Calculated properties

- Y3LaP4 (space group Pm-3m): r2SCAN heat of formation -1.8 eV atom⁻¹
- RuSi2 (space group P4/mmm): LDA heat of formation -0.5 eV atom⁻¹ [observed: RuSi2 (phase not stated): formation enthalpy = -0.231 eV/atom (298 K)]
- calcium metatantalate (space group C2/m): PBEsol heat of formation -3.0 eV atom⁻¹
- antimony phosphate (space group Cmcm): HSE06 (remark: doubtful: it includes the strain energy of another functional's geometry) heat of formation -1.9 eV atom⁻¹
- Al4AgCu3Mg4 (space group P2/m): r²SCAN+rVV10 heat of formation -0.2 eV atom⁻¹
- Sn2Ge3 (space group Imm2): HSE06 heat of formation 0.1 eV atom⁻¹
- Mn2LiNaCs2Te4 (space group C222): r²SCAN+rVV10 (remark: not the ground state) heat of formation -1.0 eV atom⁻¹
- Ga3Rh2CuSc3 (space group P-62m): r2SCAN heat of formation -0.8 eV atom⁻¹
- RuNiCaSi2 (space group I-4m2): r2SCAN heat of formation -0.7 eV atom⁻¹
- RhYH6 (space group R-3m): LDA heat of formation -0.6 eV atom⁻¹
- KCO3 (space group R-3c): PBEsol heat of formation -1.4 eV atom⁻¹
- ZrAl4SiO10 (space group Amm2): r2SCAN heat of formation -3.2 eV atom⁻¹
- WVTi (space group I4mm): HSE06 heat of formation 0.0 eV atom⁻¹
- WMoGeSi3 (space group Amm2): r²SCAN+SOC heat of formation -0.3 eV atom⁻¹
- PdHf8 (space group I4/mmm): LDA (remark: doubtful: it includes the strain energy of another functional's geometry) heat of formation 0.0 eV atom⁻¹
- AlInCu2SSe3 (space group P1): r2SCAN heat of formation -0.7 eV atom⁻¹
- BSiSbN4 (space group R3): r2SCAN heat of formation -0.4 eV atom⁻¹
- Ge2Si3 (space group R3m): PBEsol heat of formation 0.0 eV atom⁻¹
- zirconium titanate (space group Pc): LDA (remark: doubtful: it includes the strain energy of another functional's geometry) heat of formation -3.8 eV atom⁻¹ [observed: ZrTiO4 (alloy, Pbcn): formation enthalpy = -2024 kJ/mol, or -3.497 eV/atom (298 K, oxide-melt solution calorimetry)]
- YCsSTe (space group R3m): WC heat of formation -1.6 eV atom⁻¹
- Li3MgSc4Pt4 (space group P-1): PET-MAD-S 1.6 (machine-learned potential) heat of formation -0.9 eV atom⁻¹
- AlInZnZr (space group Pmmm): r2SCAN heat of formation -0.4 eV atom⁻¹
- ZnHfO3 (space group R-3): RPA@r²SCAN heat of formation -2.9 eV atom⁻¹
- AlPOTeSe2 (space group P1): TM heat of formation -0.7 eV atom⁻¹